evGW0@PBEsol run on PF3 (Ama2), at 8 GPa finished: calculated VBM–CBM gap = 9.62 eV
GGA-PBEsol run on ε-FeSi-type nickel monosilicide finished: electronic density of states near the Fermi level (within about 0.2 eV) = 0.332 states/eV per atom
rVV10 run on C2N2S3 (Pnma), at 8 GPa finished: hole conductivity effective mass (directional harmonic mean) = 1.675 m_0
HSE12 run on Ti5Cu6Al (Immm) finished: net spin moment = 0.44 μB per atom
r²SCAN run on Cs2InSb (P2_1/m), +0.5% strain applied along the [010] axis finished: calculated VBM–CBM gap = 0.51 eV
rVV10 run on C18H16O4S2 (P2_1/c), at 2 GPa finished: V/N = 8.9 Å^3/atom [measured: C18H16O4S2 (P21/c) at ambient pressure: volume = 10.39 Å³/atom (293 K, diffraction)]
GGA-PBEsol run on MgCu5Sn (P4/mmm) finished: reflectance R at λ = 589 nm = 78.42 %, n(589 nm) = 1.080, optical constant k at λ = 589 nm = 3.961, n(193 nm) = 0.819, optical constant k at λ = 193 nm = 1.806, frequency of the lowest Γ-point optical mode (negative values denote imaginary frequencies) = 82.34 cm^-1
rev-vdW-DF2 run on Bi4Te4SeS (P2/m), -2.25% strain applied along the [010] axis (remark: doubtful: the gap is so narrow that the bands may be inverted) finished: conduction-band effective mass = 0.07 m_0
SevenNet-0 (machine-learned potential) run on ZnSnSe (R3m) (remark: doubtful: it relaxed to a cell whose proportions differ from the given one's by over 8%) finished: V/N = 29.7 Å^3/atom
r²SCAN run on La5PSb4 (I4/mmm), under biaxial strain of +3.6% in the (001) plane finished: calculated VBM–CBM gap = 0.00 eV
r²SCAN run on Mg2Zn3S2Te3 (R3m), -1% strain applied along the [1-100] axis finished: calculated VBM–CBM gap = 1.08 eV
HISS run on CeAs5 (P21/m) finished: calculated VBM–CBM gap = 0.00 eV
HSE run on NaAg2AlBr6 (Fm-3m) finished: calculated density = 4.268 g/cm3, ⟨d_NN⟩ = 2.750 Å, unit cell dimension a = 10.51 Å, mean first-shell distance ⟨R⟩ for the Br site = 2.469 Å
PET-OMat-S (machine-learned potential) run on MoIr2Co (Ama2) finished: V/N = 13.8 Å^3/atom
DD-r²SCANH run on AgNbWO6 (P-421m) finished: calculated direct gap E_g,dir = 4.134 eV, median optical transition energy = 7.868 eV
PET-OMAD-S (machine-learned potential) run on HgAl4As4S (R3m) (remark: without LO-TO splitting) finished: maximum zone-center phonon frequency (no LO-TO splitting) = 446 cm^-1